Relaxed structures from a DFT study of interstitial Au in PbZrO3 (Pbam)

They can include metastable forms and reference structures, such as a clean host or a free molecule. Learned potentials proposed many of the starting structures, and made any amorphous part.

A periodic cell (AuO48Pb16Zr16, charge -1), relaxed in r2SCAN with forces of up to 0.20 eV/Å left:
81
Lattice="-5.9157 0 8.2202 5.9157 0 8.2202 0 11.8259 0" pbc="T T T"
O 0.051 2.967 1.746
O 0.221 6.161 1.823
O -0.246 9.073 1.906
O 0.082 0.081 2.139
Zr 1.45 4.438 2.11
Pb 0.994 0.954 4.101
O -1.33 1.659 4.103
Au 2.716 3.003 4.109
Pb -1.688 4.399 4.102
O 0.684 4.945 4.1
Pb 1.557 7.149 4.105
O -1.387 7.591 4.102
Pb -1.233 10.011 4.116
O 1.218 10.239 4.102
O 3.038 5.847 5.742
O -2.786 5.764 5.834
O -2.912 11.733 6.032
O 3.026 11.748 6.012
O 0.085 0.081 6.06
Zr 1.448 4.442 6.098
O -3.141 8.678 6.081
Zr -1.575 1.425 6.172
Zr 4.405 1.459 6.202
Zr -1.447 7.333 6.209
O 2.739 8.666 6.247
Zr -4.382 10.319 6.168
Zr 1.565 10.29 6.186
O -0.252 9.079 6.29
O -2.887 2.975 6.445
O 0.225 6.168 6.376
O 0.05 2.969 6.466
O 3.015 2.918 6.759
Pb 1.244 1.546 8.089
O -1.237 1.065 8.218
O 4.687 1.071 8.207
Pb -1.715 4.343 8.178
Pb 4.2 4.349 8.248
O -4.117 4.853 8.226
O 1.8 4.859 8.197
O -1.84 7.176 8.222
O 4.068 7.167 8.203
Pb 1.579 7.26 8.164
Pb -1.195 10.348 8.157
O -4.663 10.537 8.208
O 1.25 10.525 8.216
Pb -4.675 1.537 8.34
Pb -4.338 7.251 8.265
Pb 4.723 10.356 8.279
O -2.896 2.922 9.674
O 0.081 2.912 9.958
O 3.028 2.977 9.975
O -0.23 9.06 10.035
Zr -1.511 1.458 10.226
Zr 1.449 4.429 10.246
O 0.101 6.008 10.242
Zr 4.471 7.335 10.217
Zr -1.45 7.451 10.247
O -3.169 8.671 10.179
Zr -4.352 10.286 10.239
Zr 4.341 1.429 10.257
O 2.773 8.677 10.341
Zr 1.535 10.323 10.258
O -2.89 11.746 10.418
O 3.004 11.735 10.381
O 0.069 0.012 10.594
O 3.131 5.764 10.593
O -2.878 5.849 10.68
Pb 1.168 1.427 12.331
O -1.148 1.648 12.323
O 1.464 4.137 12.322
Pb -1.267 4.966 12.323
Pb 1.752 7.503 12.319
O -1.314 7.566 12.324
O 1.233 9.97 12.323
Pb -1.151 10.426 12.316
O 0.07 0.012 14.052
Zr 1.449 4.427 14.399
O 0.095 6.003 14.408
Zr -1.451 7.454 14.4
O -0.225 9.056 14.62
O 0.085 2.908 14.677

A periodic cell (AuO48Pb16Zr16, charge -2, atomic moments summing to 0.6 μB), relaxed in r2SCAN with forces of up to 0.17 eV/Å left:
81
Lattice="-5.9157 0 8.2202 5.9157 0 8.2202 0 11.8259 0" pbc="T T T"
O 0.024 2.976 1.734
O -0.152 9.002 1.896
Zr -1.404 7.407 2.023
Zr -1.471 1.513 2.069
O 0.024 5.966 2.229
O -0.02 0.011 2.336
Pb 1.56 1.576 3.502
Pb -1.207 10.402 3.962
O -1.538 1.815 4.102
O 1.65 4.106 4.074
O -1.648 7.746 4.108
O 1.343 10.12 4.092
Pb 1.731 7.379 4.199
Pb -1.562 4.463 4.259
O 2.917 5.994 5.719
O -2.859 5.814 5.864
O 0.123 6.036 5.854
O -3.124 0.163 5.994
O -0.4 11.469 5.988
Zr 4.308 1.483 6.14
Zr -1.385 7.398 6.149
Zr 1.526 10.419 6.129
O 3.403 11.339 6.104
Zr -1.488 1.491 6.162
Au 1.472 1.553 6.215
O -0.39 3.382 6.211
Zr 1.462 4.426 6.17
Zr -4.396 10.363 6.154
O 3.469 3.472 6.301
O 2.708 8.688 6.334
O -3.061 8.821 6.416
O -3.004 2.939 6.529
O -0.037 8.87 6.493
Pb -4.597 1.609 8.095
Pb -1.181 10.356 8.076
Pb 4.588 10.448 8.134
O -1.235 1.232 8.203
O 4.6 1.158 8.179
Pb -1.71 4.324 8.156
O -4.275 4.84 8.181
O 1.723 4.81 8.189
O -1.744 7.075 8.195
O 4.184 7.135 8.193
Pb -4.102 7.449 8.222
Pb 1.662 7.514 8.169
O 1.29 10.643 8.217
O -4.762 10.688 8.181
Pb 4.213 4.47 8.305
Pb 1.453 1.454 8.902
O -2.896 3.029 9.842
O 3.026 3.036 9.946
O -3.117 8.764 9.959
O -0.13 8.99 9.985
O 0.001 3.031 10.092
O 2.735 8.699 10.124
Zr -1.493 1.495 10.242
Zr -4.447 4.523 10.24
Zr -4.388 10.331 10.212
Zr 1.434 4.527 10.308
Zr -1.421 7.419 10.275
Zr 1.49 10.347 10.298
O -2.927 11.779 10.332
O 0.101 6.062 10.444
O 3.055 11.74 10.422
O -2.965 5.956 10.55
O 2.994 5.925 10.577
O -0.023 0.022 10.661
Pb 1.832 7.432 12.179
O -1.711 1.783 12.303
O 1.639 4.133 12.325
O -1.612 7.773 12.305
O 1.389 9.991 12.334
Pb -1.25 10.428 12.399
Pb -1.711 4.482 12.493
Pb 1.387 1.485 12.592
O 0.018 0.081 13.942
O -0.08 5.885 14.188
Zr 1.423 4.484 14.354
Zr -1.442 7.441 14.36
O 0.173 2.776 14.466
O -0.209 9.074 14.539

A periodic cell (AuO48Pb16Zr16, charge -5), relaxed in r2SCAN with forces of up to 0.49 eV/Å left:
81
Lattice="-5.9157 0 8.2202 5.9157 0 8.2202 0 11.8259 0" pbc="T T T"
O -0.209 9.049 1.957
Zr -1.446 1.456 2.082
Zr 1.499 4.49 2.135
Zr -1.442 7.437 2.073
O 0.004 2.939 2.248
O 0.093 5.985 2.228
O 0.086 0.04 2.338
Pb 1.433 1.664 4.045
Pb -1.721 4.469 3.996
O -1.849 1.51 4.073
O -1.658 7.797 4.081
O 1.531 10.054 4.118
O 1.797 4.008 4.194
Pb -1.232 10.354 4.241
Pb 1.669 7.411 4.275
O -2.991 5.935 5.316
O 0.028 2.786 5.708
O 0.11 5.999 5.844
O 3.11 5.738 5.916
O 0.059 11.815 5.863
Zr -1.491 1.443 6.144
Zr -1.521 7.355 6.144
O -0.287 9.049 6.107
O -2.735 11.526 6.111
Zr 1.36 4.404 6.243
Zr -4.387 10.367 6.173
Zr 1.529 10.379 6.17
O -3.121 2.716 6.306
O 2.681 8.602 6.348
O 3.096 11.639 6.296
O -3.198 8.613 6.506
O 2.911 2.876 6.606
O -1.402 1.067 8.23
O 4.806 1.209 8.232
Pb 1.639 1.608 8.233
Pb -4.407 1.797 8.232
Au -0.386 3.596 8.227
O -4.679 4.147 8.23
Pb 4.165 4.593 8.241
O 1.956 5.114 8.229
Pb -2.444 5.301 8.228
O 4.261 7.13 8.229
O -1.098 7.385 8.232
Pb -4.478 7.513 8.231
Pb 1.534 7.513 8.229
Pb -1.302 10.288 8.232
O 1.124 10.302 8.23
Pb 4.706 10.527 8.237
O -4.697 10.591 8.232
O 2.913 2.875 9.851
O -3.195 8.615 9.949
O 2.678 8.596 10.112
O -3.116 2.72 10.153
Zr 1.361 4.406 10.216
O 3.105 11.629 10.164
Zr -1.492 1.438 10.319
Zr -1.519 7.353 10.315
Zr -4.387 10.363 10.295
Zr 1.53 10.378 10.289
O -0.28 9.044 10.36
O -2.74 11.528 10.352
O 3.12 5.726 10.533
O 0.115 6 10.618
O 0.059 11.809 10.589
O 0.04 2.775 10.732
O -2.984 5.937 11.139
Pb 1.657 7.423 12.199
Pb -1.22 10.336 12.231
O 1.792 4.004 12.265
O 1.533 10.06 12.345
O -1.838 1.518 12.388
Pb 1.433 1.658 12.411
O -1.658 7.801 12.379
Pb -1.726 4.467 12.465
O 0.089 0.045 14.128
O -0.001 2.945 14.213
O 0.09 5.985 14.226
Zr 1.493 4.487 14.323
Zr -1.447 1.457 14.381
Zr -1.44 7.437 14.391
O -0.213 9.055 14.494

A periodic cell (AuO48Pb16Zr16, charge -5, atomic moments summing to 1.3 μB), relaxed in r2SCAN with forces of up to 0.46 eV/Å left:
81
Lattice="-5.9157 0 8.2202 5.9157 0 8.2202 0 11.8259 0" pbc="T T T"
O -0.185 9.026 2.007
Zr -1.473 1.444 2.089
Zr 1.428 4.432 2.087
Zr -1.431 7.431 2.082
O 0.07 5.963 2.206
O -0.041 2.919 2.319
O 0.099 0.044 2.353
O -1.857 1.478 4.078
Pb 1.393 1.68 4.061
Pb -1.747 4.472 4.056
O -1.695 7.742 4.114
O 1.643 10.035 4.112
O 1.773 4.067 4.175
Pb 1.749 7.407 4.22
Pb -1.306 10.394 4.243
O -2.924 5.868 5.561
O -0.016 2.834 5.703
O 0.083 0.02 5.856
O 3.101 5.748 5.887
O 0.138 6.047 5.896
O -0.268 9.106 6.018
O -2.727 11.521 6.108
Zr -1.504 1.443 6.157
Zr 1.368 4.428 6.246
Zr -1.458 7.389 6.184
Zr -4.392 10.37 6.164
Zr 1.527 10.37 6.155
O -3.168 2.687 6.296
O 2.691 8.591 6.321
O 3.123 11.605 6.314
O -3.176 8.625 6.519
O 2.888 2.86 6.59
O -1.443 1.144 8.23
O 4.816 1.196 8.231
Pb 1.619 1.613 8.233
Pb -4.407 1.719 8.232
Au -0.374 3.607 8.229
O -4.94 4.008 8.23
Pb 4.203 4.576 8.236
O 1.975 5.1 8.23
Pb -2.45 5.282 8.23
O 4.288 7.14 8.23
Pb 1.603 7.504 8.229
Pb -4.451 7.552 8.229
O -0.963 7.745 8.231
Pb -1.27 10.171 8.229
O 1.16 10.252 8.23
Pb 4.671 10.538 8.232
O -4.716 10.561 8.231
O 2.89 2.86 9.872
O -3.173 8.627 9.939
O 2.69 8.589 10.141
O 3.129 11.599 10.144
O -3.161 2.695 10.161
Zr 1.367 4.43 10.214
Zr -1.504 1.439 10.306
Zr -1.458 7.388 10.274
Zr -4.39 10.369 10.301
Zr 1.526 10.372 10.304
O -0.262 9.1 10.448
O -2.73 11.525 10.354
O 0.084 0.018 10.6
O 3.103 5.745 10.569
O 0.141 6.048 10.568
O -0.01 2.831 10.75
O -2.923 5.869 10.9
Pb 1.747 7.418 12.242
Pb -1.299 10.377 12.225
O 1.772 4.066 12.285
O -1.697 7.745 12.347
O -1.855 1.487 12.383
Pb 1.394 1.681 12.4
Pb -1.747 4.463 12.401
O 1.642 10.038 12.35
O 0.1 0.047 14.109
O -0.048 2.926 14.14
O 0.072 5.966 14.254
Zr -1.473 1.445 14.372
Zr 1.427 4.431 14.373
Zr -1.431 7.428 14.38
O -0.191 9.031 14.445

A periodic cell (AuO96Pb32Zr32, charge +3), relaxed in r2SCAN:
161
Lattice="0 11.8259 -8.2202 0 -11.8259 -8.2202 -11.8314 0 -8.2202" pbc="T T T"
O -8.865 -0.043 -22.447
O -11.798 -0.01 -22.202
O -10.504 -1.864 -20.544
O -10.174 4.059 -20.549
Pb -10.566 1.429 -20.448
O -11.785 0.008 -18.874
O -5.814 0.092 -18.757
O -8.868 -0.03 -18.689
O -11.785 5.927 -18.654
O -11.783 -5.901 -18.581
Zr -10.371 -7.375 -18.49
Zr -10.283 -1.498 -18.478
Zr -7.494 1.464 -18.496
Zr -10.379 4.458 -18.5
O -5.813 2.93 -18.37
O -9.081 -3.125 -18.253
O -6.144 -2.752 -18.327
O -8.713 3.076 -18.254
O -11.649 -8.979 -18.225
O -11.628 2.83 -18.235
Pb -4.543 1.382 -17.182
Pb -10.54 -10.315 -16.514
Pb -7.103 -1.438 -16.475
O -7.168 1.182 -16.455
Pb -7.639 4.362 -16.474
Pb -7.653 -7.449 -16.419
O -10.009 -7.006 -16.427
O -7.676 -4.74 -16.428
Pb -10.094 -4.421 -16.418
O -4.68 -1.273 -16.449
O -10.644 -1.161 -16.433
O -1.124 1.093 -16.441
Pb -10.573 1.531 -16.396
O -10.018 4.787 -16.439
O -7.67 7.054 -16.438
Pb -10.083 7.412 -16.446
O -11.67 -8.945 -14.668
O -8.697 -8.742 -14.644
O -9.092 -3.143 -14.584
O -3.136 -3.15 -14.559
O -0.193 -2.806 -14.609
O -6.143 -2.741 -14.566
O -11.613 2.82 -14.622
O -2.909 2.912 -14.599
O -8.665 3.102 -14.641
O -9.073 8.705 -14.637
O -5.765 2.904 -14.543
Zr -7.503 -10.38 -14.377
Zr -10.374 -7.359 -14.37
Zr -4.474 -7.342 -14.365
Zr -7.335 -4.439 -14.378
Zr -4.393 -1.616 -14.392
Zr -10.272 -1.485 -14.382
Zr -7.496 1.471 -14.374
Au -4.348 1.482 -14.388
Zr -1.3 1.473 -14.37
Zr -10.375 4.452 -14.379
Zr -7.354 7.402 -14.384
Zr -10.295 10.321 -14.385
O -8.836 -0.033 -14.26
O -2.948 0.011 -14.269
Zr -4.462 4.591 -14.344
O -11.723 -5.839 -14.232
O -5.843 -5.835 -14.222
O -11.789 5.911 -14.239
O -5.877 5.979 -14.216
O -5.797 0.096 -14.144
O -8.8 -5.937 -13.986
O -2.897 -5.938 -14.015
O -11.794 0.006 -14.001
O -2.842 5.822 -14.049
O -8.831 5.9 -13.982
Pb -4.792 -10.304 -12.488
Pb -1.763 -7.385 -12.367
Pb -10.027 -4.422 -12.361
Pb -10.624 1.459 -12.366
Pb -7.081 10.274 -12.367
O -7.261 -10.043 -12.34
O -4.23 -7.701 -12.33
Pb -7.687 -7.399 -12.322
Pb -4.085 -4.463 -12.308
O -1.583 -4.109 -12.317
O -7.534 -4.019 -12.321
O -10.488 -1.85 -12.323
O -4.604 -1.813 -12.321
Pb -1.11 -1.544 -12.272
O -7.369 1.783 -12.313
O -1.292 1.837 -12.317
O -10.164 4.065 -12.319
O -4.248 4.154 -12.302
Pb -7.696 4.415 -12.334
Pb -10.024 7.36 -12.314
Pb -4.068 7.469 -12.309
O -7.562 7.808 -12.326
O -4.597 9.988 -12.335
Pb -7.048 -1.556 -12.203
Pb -1.763 4.452 -12.224
Pb -4.474 1.581 -11.578
O -8.808 -5.944 -10.653
O -11.792 0.01 -10.665
O -8.819 5.893 -10.66
O -2.86 -5.982 -10.594
O -2.88 5.864 -10.583
O -5.887 0.016 -10.515
O -5.831 -5.818 -10.447
O -2.938 -0.004 -10.387
O -5.858 6.004 -10.396
Zr -4.491 -7.331 -10.293
Zr -1.387 -4.451 -10.269
Zr -7.341 -4.448 -10.268
Zr -10.295 -1.49 -10.265
O -8.873 -0.018 -10.348
Zr -7.483 1.459 -10.286
Zr -4.488 4.54 -10.256
Zr -7.35 7.403 -10.263
Zr -1.375 7.377 -10.266
Zr -4.359 10.281 -10.296
Zr -4.354 -1.51 -10.249
Zr -1.437 1.46 -10.245
O -3.161 -3.154 -10.069
O -6.147 -2.756 -10.097
O -0.223 -2.771 -10.065
O -2.804 3.021 -10.076
O -3.168 8.647 -10.121
O -2.824 -8.813 -10.011
O -9.064 -3.111 -10.027
O -5.714 2.848 -10.031
O -8.698 3.078 -9.96
O -0.197 9.031 -10.028
Pb -1.763 -7.368 -8.338
O -4.133 -7.025 -8.21
O -1.768 -4.77 -8.211
Pb -4.165 -4.382 -8.214
Pb -7.132 -1.489 -8.219
Pb -1.198 -1.503 -8.187
O -4.699 -1.232 -8.209
O -10.666 -1.131 -8.212
O -1.134 1.119 -8.202
O -7.104 1.174 -8.195
Pb -1.737 4.378 -8.203
O -4.113 4.803 -8.205
O -1.766 7.069 -8.213
Pb -4.145 7.38 -8.229
Pb -1.205 10.323 -8.226
Pb -4.742 1.485 -8.057
O -0.205 -2.784 -6.37
O -2.763 3.082 -6.412
O -3.165 -3.156 -6.339
O -6.142 -2.767 -6.346
O -5.715 2.836 -6.323
Zr -1.379 -4.453 -6.157
Zr -4.359 -1.485 -6.167
Zr -1.512 1.464 -6.152
Zr -1.377 7.364 -6.159
O -2.931 -0.013 -6.027
O -5.852 0.05 -5.871
O -1.602 -4.119 -4.104
Pb -1.115 -1.485 -4.144
O -1.299 1.839 -4.111
O -2.936 -0.015 -2.138
Zr -1.452 1.454 -2.074

A periodic cell (AuO96Pb32Zr32, charge +1), relaxed in r2SCAN:
161
Lattice="0 11.8259 -8.2202 0 -11.8259 -8.2202 -11.8314 0 -8.2202" pbc="T T T"
O -8.811 -0.015 -22.497
O -11.756 0.05 -22.25
O -10.352 -1.802 -20.551
Pb -10.597 1.408 -20.551
O -10.23 4.072 -20.551
O -5.907 0.009 -18.884
O -11.756 0.051 -18.851
O -8.81 -0.016 -18.605
Zr -10.41 -7.381 -18.489
Zr -10.248 -1.438 -18.462
Zr -7.424 1.496 -18.501
Zr -10.399 4.469 -18.5
O -8.685 3.106 -18.263
O -11.644 -9.005 -18.243
O -9.052 -3.091 -18.217
O -6.112 -2.807 -18.243
O -5.71 2.811 -18.247
O -11.645 2.871 -18.138
Pb -10.585 -10.301 -16.484
Pb -7.167 -1.514 -16.482
Pb -7.656 -7.429 -16.441
O -10.035 -7.01 -16.44
O -7.717 -4.8 -16.439
Pb -10.098 -4.386 -16.439
O -10.67 -1.159 -16.438
O -4.746 -1.114 -16.441
O -1.175 1.126 -16.442
O -7.083 1.169 -16.443
Pb -10.586 1.525 -16.398
Pb -4.683 1.52 -16.401
Pb -7.656 4.397 -16.442
O -10.035 4.815 -16.442
O -7.717 7.025 -16.441
Pb -10.099 7.439 -16.44
O -11.642 -8.957 -14.742
O -6.109 -2.854 -14.738
O -8.704 3.1 -14.668
O -9.048 8.737 -14.666
O -8.681 -8.717 -14.617
O -9.07 -3.097 -14.616
O -3.168 -3.088 -14.589
O -11.642 2.82 -14.638
O -5.738 2.832 -14.55
O -2.752 3.101 -14.592
O -0.183 -2.819 -14.549
Zr -7.424 -10.33 -14.38
Zr -10.399 -7.356 -14.381
Zr -4.495 -7.386 -14.381
Zr -7.352 -4.457 -14.381
Zr -10.329 -1.485 -14.379
Zr -4.497 -1.529 -14.399
O -2.959 0.007 -14.388
Zr -7.507 1.449 -14.419
Zr -1.421 1.543 -14.4
Zr -10.41 4.445 -14.392
Zr -4.482 4.496 -14.408
Zr -7.342 7.394 -14.393
Zr -10.247 10.388 -14.419
O -8.939 0.023 -14.278
O -5.916 5.938 -14.263
O -5.917 -5.913 -14.228
O -8.875 -5.907 -13.996
O -2.948 -5.931 -14.037
O -5.991 -0.032 -14.028
O -8.875 5.918 -13.985
O -2.971 5.944 -14.036
Pb -4.735 -10.371 -12.331
O -7.23 -9.969 -12.33
O -4.273 -7.744 -12.33
Pb -7.716 -7.385 -12.331
Pb -1.795 -7.382 -12.332
Pb -4.156 -4.477 -12.328
Pb -10.036 -4.427 -12.33
O -1.622 -4.164 -12.33
O -7.52 -4.059 -12.33
O -4.816 -2.002 -12.33
O -10.523 -1.845 -12.33
Pb -0.889 -1.843 -12.33
Pb -7.152 -1.402 -12.329
Au -2.958 0.008 -12.33
Pb -10.671 1.461 -12.331
O -7.403 1.814 -12.33
Pb -5.032 1.85 -12.331
O -1.104 2.014 -12.33
O -10.196 4.08 -12.331
O -4.296 4.175 -12.33
Pb -7.745 4.471 -12.333
Pb -1.767 4.494 -12.332
Pb -10.007 7.371 -12.329
Pb -4.126 7.401 -12.329
O -7.557 7.759 -12.33
O -4.582 9.989 -12.33
Pb -7.084 10.378 -12.33
O -8.874 -5.909 -10.665
O -8.874 5.917 -10.676
O -2.947 -5.933 -10.624
O -5.99 -0.031 -10.632
O -2.97 5.943 -10.625
O -5.915 -5.91 -10.433
O -0.004 -5.924 -10.395
O -8.938 0.022 -10.382
O -5.915 5.939 -10.398
O -0.001 5.928 -10.437
Zr -1.539 -10.357 -10.278
Zr -4.495 -7.386 -10.28
Zr -7.352 -4.457 -10.279
Zr -1.438 -4.484 -10.252
Zr -10.329 -1.485 -10.281
Zr -4.498 -1.529 -10.261
O -2.96 0.006 -10.272
Zr -1.421 1.543 -10.261
Zr -4.483 4.496 -10.253
Zr -7.342 7.393 -10.268
Zr -1.426 7.398 -10.281
Zr -4.384 10.369 -10.277
Zr -7.507 1.45 -10.242
O -3.172 -3.091 -10.075
O -0.186 -2.818 -10.112
O -5.741 2.834 -10.11
O -2.755 3.099 -10.068
O -2.767 -8.73 -10.019
O -9.073 -3.099 -10.046
O -8.708 3.097 -9.991
O -3.158 8.74 -10.024
O -0.215 9.03 -10.029
O -6.113 -2.852 -9.923
Pb -1.237 -1.507 -8.259
Pb -4.684 1.521 -8.261
Pb -1.733 -7.434 -8.233
O -4.143 -7.058 -8.224
O -1.779 -4.751 -8.216
Pb -4.189 -4.38 -8.207
Pb -7.167 -1.514 -8.178
O -10.67 -1.159 -8.223
O -4.746 -1.115 -8.22
O -1.174 1.125 -8.219
O -7.083 1.168 -8.217
Pb -1.732 4.392 -8.209
O -4.143 4.768 -8.217
O -1.779 7.075 -8.225
Pb -4.19 7.446 -8.233
Pb -1.237 10.318 -8.18
O -3.156 -3.084 -6.417
O -6.109 -2.808 -6.417
O -0.213 -2.797 -6.412
O -5.708 2.81 -6.413
O -2.764 3.098 -6.421
Zr -1.426 -4.427 -6.16
Zr -4.383 -1.457 -6.163
Zr -1.538 1.469 -6.163
Zr -1.438 7.342 -6.188
O -0.002 -5.9 -6.004
O -2.961 0.007 -6.021
O -0.004 5.901 -6.046
O -5.907 0.009 -5.776
O -0.014 0.003 -5.777
O -1.647 -4.069 -4.11
Pb -1.186 -1.444 -4.11
O -1.34 1.85 -4.111
O -0.014 0.004 -2.443
O -2.961 0.005 -2.199

A periodic cell (AuO96Pb32Zr32, charge -1), relaxed in r2SCAN:
161
Lattice="0 11.8259 -8.2202 0 -11.8259 -8.2202 -11.8314 0 -8.2202" pbc="T T T"
O -8.801 -0.045 -22.496
O -11.774 0.035 -22.259
O -10.333 -1.793 -20.551
Pb -10.627 1.449 -20.552
O -10.218 4.072 -20.55
O -5.893 0.016 -18.901
O -11.773 0.036 -18.843
O -11.827 -5.915 -18.628
O -8.802 -0.045 -18.606
Zr -10.407 -7.382 -18.495
Zr -10.264 -1.45 -18.461
Zr -7.428 1.477 -18.492
Zr -10.413 4.446 -18.493
O -6.135 -2.812 -18.305
O -5.733 2.826 -18.296
O -8.698 3.088 -18.256
O -9.085 -3.128 -18.232
O -11.667 2.857 -18.153
Pb -10.593 -10.303 -16.457
O -4.844 -1.188 -16.469
Pb -10.098 7.441 -16.455
Pb -7.654 -7.445 -16.434
O -10.043 -7.016 -16.441
O -7.706 -4.785 -16.441
Pb -10.098 -4.386 -16.424
Pb -7.165 -1.526 -16.449
O -10.652 -1.173 -16.439
O -7.095 1.144 -16.449
Pb -10.593 1.523 -16.423
Pb -4.644 1.463 -16.389
Pb -7.654 4.382 -16.449
O -10.042 4.81 -16.439
O -7.706 7.039 -16.439
O -2.912 -0.075 -14.962
O -11.664 -8.971 -14.726
O -6.098 -2.829 -14.662
O -8.692 3.1 -14.678
O -9.082 8.701 -14.651
O -8.694 -8.735 -14.624
O -9.058 -3.105 -14.624
O -3.158 -3.08 -14.612
O -11.634 2.824 -14.61
O -5.746 2.841 -14.573
O -2.775 3.052 -14.621
O -0.196 -2.812 -14.53
Zr -7.427 -10.349 -14.389
Zr -10.413 -7.38 -14.388
Zr -4.494 -7.39 -14.387
Zr -7.334 -4.443 -14.384
Zr -10.32 -1.487 -14.396
Zr -4.401 -1.437 -14.404
Zr -7.496 1.444 -14.416
Zr -1.492 1.455 -14.386
Zr -10.407 4.444 -14.386
Zr -4.484 4.488 -14.41
Zr -7.348 7.384 -14.385
Zr -10.264 10.376 -14.42
O -8.906 0.002 -14.292
O -11.827 5.91 -14.253
O -5.923 5.923 -14.255
O -5.909 -5.91 -14.234
O -5.922 0.008 -14.055
O -2.976 5.932 -14.067
O -8.873 -5.913 -14.004
O -2.941 -5.936 -14.043
O -11.828 -0.002 -13.988
O -8.868 5.901 -13.981
Pb -4.777 -10.334 -12.33
O -7.242 -9.986 -12.331
O -4.251 -7.739 -12.331
Pb -7.728 -7.379 -12.331
Pb -1.806 -7.348 -12.331
Pb -10.031 -4.422 -12.33
Pb -4.142 -4.422 -12.328
O -1.664 -4.162 -12.33
O -7.533 -4.065 -12.33
O -4.737 -1.971 -12.33
O -10.458 -1.815 -12.33
Pb -0.937 -1.795 -12.331
Pb -7.061 -1.468 -12.331
Au -2.9 0.167 -12.331
Pb -10.634 1.435 -12.33
O -7.488 1.772 -12.33
Pb -5.025 1.851 -12.331
O -1.021 2.098 -12.33
O -10.178 4.065 -12.33
O -4.262 4.177 -12.33
Pb -7.752 4.448 -12.331
Pb -1.741 4.461 -12.332
Pb -10.011 7.399 -12.328
Pb -4.111 7.37 -12.33
O -7.584 7.753 -12.33
O -4.552 9.984 -12.33
Pb -7.109 10.364 -12.331
O -8.873 -5.914 -10.656
O -11.829 -0.002 -10.673
O -8.867 5.9 -10.678
O -2.94 -5.938 -10.618
O -5.923 0.008 -10.604
O -2.975 5.931 -10.594
O -5.909 -5.909 -10.427
O -8.908 0.003 -10.369
O -5.923 5.924 -10.406
O -0.018 5.899 -10.44
Zr -1.523 -10.36 -10.288
Zr -4.495 -7.39 -10.274
Zr -7.335 -4.444 -10.276
Zr -10.321 -1.488 -10.265
Zr -4.403 -1.439 -10.256
Zr -1.491 1.456 -10.274
Zr -4.484 4.488 -10.251
Zr -7.348 7.384 -10.275
Zr -1.423 7.394 -10.271
Zr -4.396 10.361 -10.286
Zr -1.431 -4.469 -10.249
Zr -7.497 1.444 -10.246
O -3.162 -3.085 -10.051
O -0.198 -2.811 -10.131
O -11.635 2.824 -10.052
O -5.749 2.843 -10.084
O -0.174 8.988 -10.148
O -2.772 -8.752 -9.997
O -9.06 -3.106 -10.036
O -6.101 -2.829 -9.998
O -2.778 3.049 -10.038
O -8.695 3.097 -9.981
O -3.154 8.739 -10.007
O -2.91 -0.079 -9.708
Pb -1.332 -1.408 -8.265
Pb -4.647 1.467 -8.273
O -1.085 -10.68 -8.245
Pb -1.736 -7.465 -8.212
O -4.147 -7.058 -8.224
O -1.768 -4.762 -8.22
Pb -4.175 -4.36 -8.222
Pb -7.165 -1.526 -8.21
O -10.651 -1.173 -8.222
O -4.841 -1.19 -8.191
O -7.095 1.143 -8.211
O -1.086 1.143 -8.197
Pb -1.736 4.362 -8.23
O -4.147 4.768 -8.217
O -1.769 7.063 -8.221
Pb -4.175 7.466 -8.217
Pb -1.333 10.417 -8.176
O -3.152 -3.086 -6.433
O -6.134 -2.812 -6.354
O -5.73 2.825 -6.368
O -2.768 3.076 -6.443
O -0.172 -2.839 -6.292
Zr -1.422 -4.432 -6.169
Zr -4.394 -1.464 -6.154
Zr -1.522 1.466 -6.153
Zr -1.431 7.357 -6.191
O -2.94 -0.018 -6.117
O -0.018 -5.928 -6
O -5.892 0.016 -5.76
O -1.697 -4.108 -4.11
Pb -1.125 -1.509 -4.111
O -1.36 1.833 -4.11
O -2.943 -0.016 -2.102
